When MoN$_2$F$_4$ [#2] (under 4 GPa pressure) is calculated with vdW-DF2, the mean atomic volume is 14.1 Å^3/atom.
We ran PET-MAD-S 1.6 (machine-learned potential) on Al$_5$AsSb$_4$ [#160] (under 0.5 GPa pressure) and found that its lattice thermal conductivity (κ$_{xx}$ + κ$_{yy}$ + κ$_{zz}$)/3 at room temperature is 30.25 W m⁻¹ K⁻¹, its lattice thermal conductivity κ$_⊥$ (normal to c) at room temperature is 32.95 W m⁻¹ K⁻¹ and its mean κ$_{lat}$ of the monoisotopic crystal at room temperature is 30.81 W m⁻¹ K⁻¹.
Measurements on unstrained Mg2Si (Fm-3m) find a volume of 21.22 Å³/atom (diffraction). When Mg$_2$Si [#225] (-1% uniaxial deformation along [111]) is calculated with DFT (PBEsol), the mean atomic volume is 20.9 Å^3/atom.
When WO3 (P21/c) is measured, the band gap is 2.7 eV. When tetragonal WO$_3$ [#129] is calculated with RS-DDH, the computed bandgap energy is 1.96 eV.
When BaSrZn$_2$SiGa [#156] is calculated with PET-MAD-S 1.6 (machine-learned potential), the second-order elastic constant C$_{44}$ is 29.36 GPa, the VRH Poisson's ratio is 0.254, the longitudinal acoustic velocity (polycrystalline average) is 4.103 km s⁻¹, the v$_t$ (polycrystal) is 2.357 km s⁻¹ and the elastic Debye temperature θ$_D$ is 263.2 K.
We ran SG4 on AlB$_4$P$_3$As$_2$ [#160] and found that its mean atomic volume is 13.8 Å^3/atom.
We ran r2SCAN meta-GGA on ZrPd$_6$Pt$_2$ [#71] and found that its mass per unit volume is 13.37 g/cm3, its avg. NN distance r$_{NN}$ is 2.786 Å, its unit cell dimension a is 3.944 Å, its cell parameter along the b axis is 8.367 Å, its c-axis lattice parameter is 8.432 Å and its average distance from Pt to its 12 nearest neighbors is 2.798 Å.
When Ag$_3$As$_{11}$ [#8] (ε$_{biax}$ = +1% in the (001) plane) is calculated with HSE06 hybrid DFT (remark: without LO-TO splitting), the highest phonon wavenumber at q = 0 (without LO–TO splitting) is 280 cm⁻¹.